First-principles data

[DFT-r2SCAN] Pt2O3Cl2 (I41): V/N = 16.8 Å3/atom
[DFT-r2SCAN] rutile-type PdF2 (P42/mnm, No. 136): V/N = 14.0 Å3/atom [lab value: volume = 13.87 Å³/atom (diffraction)]
[r2SCAN+rVV10] Ca(OH)I (Pnma, No. 62): V/N = 22.0 Å3/atom
[r2SCAN+D4] LaSI (P4/nmm, No. 129): V/N = 30.8 Å3/atom
[DFT-r2SCAN] ZnSnF6 (zinc tin fluoride) (Pn-3, No. 201): V/N = 14.2 Å3/atom [lab value: ZnSnF6 (R-3): volume = 13.55 Å³/atom (diffraction)]
[r2SCAN+D4] RhSiTe (P-3m1, No. 164): V/N = 20.6 Å3/atom
[DFT-r2SCAN] intermetallic BaCu (Cmcm, No. 63): V/N = 35.4 Å3/atom
[r2SCAN+rVV10] intermetallic Yb4AuGa3 (Im-3m, No. 229): V/N = 22.2 Å3/atom
[DFT-r2SCAN] Po2O3(SO4) (Pmn21): V/N = 14.0 Å3/atom
[DFT-PBE] intermetallic LaAuBi (P63/mmc, No. 194): V/N = 28.3 Å3/atom
[DFT-r2SCAN] intermetallic UMg2Ru2 (I4/mmm, No. 139): V/N = 18.1 Å3/atom
[DFT-r2SCAN] intermetallic CaNi4Ga2 (P42/mnm, No. 136): V/N = 14.0 Å3/atom
[DFT-PBE] intermetallic Ca5Au3 (I4/mcm, No. 140): V/N = 28.3 Å3/atom [lab value: volume = 27.83 Å³/atom (diffraction)]
[r2SCAN+rVV10] ordered Hg0.5Zn0.5O (R-3m, No. 166): V/N = 13.2 Å3/atom
[r2SCAN+rVV10] Ba5W2O11 (barium tungsten oxide) (C2/m, No. 12): V/N = 16.0 Å3/atom
[DFT-r2SCAN] Cs2PtF6 (cesium platinum fluoride) (Fm-3m, No. 225): V/N = 20.5 Å3/atom